- Ga2B2P3Sb (space group No. 160): r2SCAN density 4.443 g/cm³, mean distance to the nearest neighbour 2.119 Å, lattice constant a 3.664 Å, lattice constant c 36.23 Å, mean distance from the Ga site to its first shell of neighbours 2.299 Å
- TiCr5 (space group No. 12): MACE-MPA-0 (machine-learned potential) (remark: without LO-TO splitting) highest zone-center phonon frequency 290 cm⁻¹
- WCu2 (space group I4/mmm): HSEsol (remark: without LO-TO splitting) highest zone-center phonon frequency 242 cm⁻¹
- GaAlN2 (space group No. 122), under biaxial strain of +0.8% in the (100) plane: MS-B86bl computed band gap 2.94 eV
- Ru2PtCuAl2 (space group C2): r²SCAN+rVV10 density of states within about 0.2 eV of the Fermi level 0.541 states/eV per atom
- SrAu2CuSn (space group No. 119): r2SCAN resistivity times mean free path, ρλ (along c) 23.77 10⁻¹⁶ Ω m²
- Ga7P2N4Sb (space group No. 160): PBEsol density of states within about 0.4 eV of the Fermi level 0.138 states/eV per atom
- Nb3VSn2 (space group No. 38), cell parameters taken from HfNb3Sn2: PET-OMat-S (machine-learned potential) lowest optical phonon at the zone centre (negative if imaginary) 87.90 cm⁻¹
- NbPtCu4 (space group No. 216), under biaxial strain of +0.8% in the (110) plane: PBEsol density of states within about 0.2 eV of the Fermi level 0.605 states/eV per atom, energy relative to the unstrained cell 1.780 meV/atom, mean in-plane stress, positive in tension 2.773 GPa
- Ga3AlN4 (space group No. 160): PET-OMAD-S+D3(BJ) (machine-learned potential) volume 11.0 Å³ per atom
- ScZrRu2 (space group No. 225): r2SCAN volume 16.8 Å³ per atom
- ErScO2 (space group No. 166): HSE06 net magnetic moment 0.68 μB per atom
- tungsten dinitride (WN2) (space group No. 187), under biaxial strain of -2.4% in the (10-10) plane: WC volume 9.2 Å³ per atom [expt.: unstrained WN2 (R-3m): volume 13.18 Å³/atom (diffraction)]
- HfSnS4 (space group No. 12): HSE06+D3(BJ) computed band gap 0.76 eV
- Sr2CuO3 (space group Immm), +1% uniaxial strain along [001]: HISS volume 14.4 Å³ per atom [expt.: unstrained Sr2CuO3 (Immm): volume 14.54 Å³/atom (diffraction)]
- scandium oxide (Sc2O3) (space group No. 71), cell parameters taken from Ti2O3: r2SCAN computed band gap 3.63 eV [expt.: unstrained Sc2O3 (Ia-3): band gap 6.0 eV (approximate)]